DFT results

We ran r²SCAN+D3(BJ) on KMg₄Bi₃ (R3̄m, rhombohedral) and found that its calculated minimum direct energy gap is 0.446 eV.
When ordered Rb₀.₈K₀.₂H (R3̄m, rhombohedral) is calculated with r²SCAN+D4, the calculated minimum direct energy gap is 3.380 eV.
When InGeS₃ (C2/m, monoclinic) (-2% biaxial strain in the (001) plane) is calculated with HISS, the calculated minimum direct energy gap is 2.445 eV.
We ran r²SCAN50 on NaCaSb (F4̄3m, cubic) (on the lattice of NaCaAs) and found that its calculated minimum direct energy gap is 4.538 eV.
When ordered Mg₀.₇₅Zn₀.₂₅Se (R3̄m, rhombohedral) (at 5 GPa) is calculated with HSE06, the calculated minimum direct energy gap is 2.319 eV.
When InSbSeTe₂ (C2/m, monoclinic) is calculated with M05-2X (remark: doubtful), the calculated minimum direct energy gap is 2.207 eV.
When Al₅N₂PAs₂ (R3m, rhombohedral) is calculated with PBE0, the calculated minimum direct energy gap is 0.621 eV.
When gamma-H₄NBr (P4/nmm, tetragonal) (-0.75% uniaxial strain along [100]) is calculated with MS2, the calculated minimum direct energy gap is 5.060 eV.
We ran GW (G₀W₀@r²SCAN) on In₄GaP₄Sb (Imm2, orthorhombic) (at 1.5 GPa) and found that its calculated minimum direct energy gap is 0.938 eV.
Experiment gives unstrained SnCl2 (Pnma) a band gap of 3.9 eV (300 K, diffuse reflectance). When SnCl2 (C2/m) (+2.4% biaxial strain in the (100) plane, other dimensions held) is calculated with DD-RSH-CAM, the calculated minimum direct energy gap is 4.000 eV.
When CaAgSCl (R3m, rhombohedral) is calculated with LDA (VWN), the calculated minimum direct energy gap is 1.558 eV.
When TiO2 (anatase, I41/amd) is measured, the smallest direct gap is 3.5 eV. When baddeleyite-type TiO2 (P21/c) is calculated with QSGW, the calculated minimum direct energy gap is 4.552 eV.
When SrMg3SnN4 (Cm) (+0.75% biaxial strain in the (001) plane) is calculated with DD-r²SCANH, the calculated minimum direct energy gap is 2.636 eV.
We ran HSE06 on Pb4SSe3 (R-3m) and found that its calculated minimum direct energy gap is 0.791 eV.
Measurements on unstrained GaAs (sphalerite, F-43m) find a band gap of 1.43 eV (at Γ). We ran LDA on GaAs (P4₂/mnm, tetragonal) (+1.2% biaxial strain in the (001) plane) and found that its calculated minimum direct energy gap is 0.391 eV.
When CsBaCO₃F (P6̄m2, hexagonal) is calculated with vdW-DF-cx, the calculated minimum direct energy gap is 4.308 eV.
We ran HSE06 on Ca₃ZnN₂O (P4/mmm, tetragonal) and found that its calculated minimum direct energy gap is 2.146 eV.
We ran HSE06 on Ba₃SrAg₄Se₆ (Cm, monoclinic) (-1.5% biaxial strain in the (100) plane, other dimensions held) and found that its calculated minimum direct energy gap is 2.026 eV and its average in-plane stress (tensile positive) is -1.680 GPa.
We ran HSE06 on Al₂WO₆ (P3̄1m, trigonal) (-1.2% biaxial strain in the (0001) plane) and found that its calculated minimum direct energy gap is 4.358 eV.
We ran PBEsol+U on Cs2Cu2Cl2IBr (Amm2) (+1.5% uniaxial strain along [001]) and found that its calculated minimum direct energy gap is 2.423 eV.
When wolframite-type GaTaO4 (P2/c) (-2.4% biaxial strain in the (001) plane) is calculated with rev-vdW-DF2, the calculated minimum direct energy gap is 3.708 eV.
We ran HSE06 on LaAuSe₂ (Pnnm, orthorhombic) (-3% biaxial strain in the (010) plane) and found that its calculated minimum direct energy gap is 2.231 eV, its energy relative to the unstrained structure is 6.202 meV/atom and its average in-plane stress (tensile positive) is -1.167 GPa.
We ran M11 on HgPbSe₂ (P4̄m2, tetragonal) and found that its calculated minimum direct energy gap is 5.156 eV.
In experiments on CsMgCl3 (P63/mmc), the band gap is 8.5 eV. We ran LDA on hexagonal CsMgCl₃ (P6₃/mmc, hexagonal) and found that its calculated minimum direct energy gap is 4.900 eV.